Calculated properties

AM05 run on BaBSe3 in P1 finished: calculated direct gap Eg,dir = 1.385 eV
HSE06 hybrid DFT run on InAsO4 in I4_1/a, same cell size and shape as BiAsO4 finished: calculated direct gap Eg,dir = 2.148 eV
HSE06 hybrid DFT run on B20 RuSi, biaxial ε∥ = +2.25%, (001) plane finished: calculated direct gap Eg,dir = 0.822 eV, strain energy = 13.56 meV atom⁻¹, ⟨σ∥⟩ (tension positive) = 7.469 GPa; vs experiment: unstrained RuSi (P213): band gap 0.31 eV (activated resistivity)
DFT (PBEsol) run on Tl2PtF6 in Fm-3m, on the lattice of Cs2PtF6 finished: calculated direct gap Eg,dir = 2.462 eV
HSE06 hybrid DFT run on Mg2AgAlSe4 in I-42m, biaxial ε∥ = +1.6%, (001) plane finished: calculated direct gap Eg,dir = 2.858 eV, strain energy = 1.952 meV atom⁻¹, ⟨σ∥⟩ (tension positive) = 0.763 GPa
sX-LDA run on orthorhombic GeSe finished: calculated direct gap Eg,dir = 1.121 eV; vs experiment: smallest direct gap 1.21 eV (orthorhombic layered, 300 K, photoreflectance)
WC run on NaLuO2 in P6_3/mmc finished: calculated direct gap Eg,dir = 3.412 eV
DFT-LDA run on HfZrSnS6 in R3, P = 1 GPa finished: calculated direct gap Eg,dir = 0.863 eV
DFT (PBEsol) run on In2Al2AsP3 in R3m finished: calculated direct gap Eg,dir = 0.948 eV
Hartree-Fock run on K2PdSe2 in Immm finished: calculated direct gap Eg,dir = 8.570 eV
WC run on CdMg3S2Te2 in Pm, +1.5% biaxial strain in the (001) plane finished: calculated direct gap Eg,dir = 0.924 eV
GW (G0W0 from r2SCAN) run on MgSiPAs in I2_12_12_1 finished: calculated direct gap Eg,dir = 2.023 eV